beta-lead monoxide / r2SCAN+rVV10 / calculated direct gap E$_g$^dir: 2.71 eV; vs observed: PbO (P4/nmm): smallest direct gap = 2.84 eV (300 K, optical absorption)
monoclinic Th$_2$AcPS$_4$ (space group P2$_1$/c) / HSE06 / calculated direct gap E$_g$^dir: 1.39 eV / calculated SOC-corrected band gap: 1.33 eV
vacancy-ordered double perovskite rubidium hexabromopalladate(IV) / HSE06 / calculated direct gap E$_g$^dir: 1.46 eV
tetragonal Na₃CoO₄ (space group I-42m, no. 121) / PBE / calculated direct gap E$_g$^dir: 0.75 eV
rhombohedral Li$_4$NCl (space group R$\bar{3}$m) / HSE06 / calculated direct gap E$_g$^dir: 3.04 eV
orthorhombic gallium oxide chloride (GaOCl) (space group Pca2$_1$) / HSE06 / calculated direct gap E$_g$^dir: 4.37 eV
orthorhombic CaBaGe (space group Pnma) / HSE06 / calculated direct gap E$_g$^dir: 0.67 eV
trigonal HfMoO$_7$Te (space group P3) / HSE06 / calculated direct gap E$_g$^dir: 5.50 eV
trigonal ordered Na$_{0.5}$Li$_{0.5}$F (space group P$\bar{3}$m1) / HSE06 / calculated direct gap E$_g$^dir: 9.47 eV
CrO3 (space group Ama2) / PBE / calculated direct gap E$_g$^dir: 2.36 eV
LiAlSeBr2 (space group C222) / HSE06 / calculated direct gap E$_g$^dir: 4.82 eV
PbThO3 (space group P21/m) / HSE06 / calculated direct gap E$_g$^dir: 3.67 eV
AgBa2IO6 (space group I4/m) / HSE06 / calculated direct gap E$_g$^dir: 1.88 eV
monoclinic CmBO$_3$ (space group P2$_1$/m) / HSE06 / calculated direct gap E$_g$^dir: 5.90 eV
orthorhombic AlLuSr$_2$O$_5$ (space group Ima2) / HSE06 / calculated direct gap E$_g$^dir: 4.14 eV
NaInF4 (space group P2/c) / r²SCAN / calculated direct gap E$_g$^dir: 5.31 eV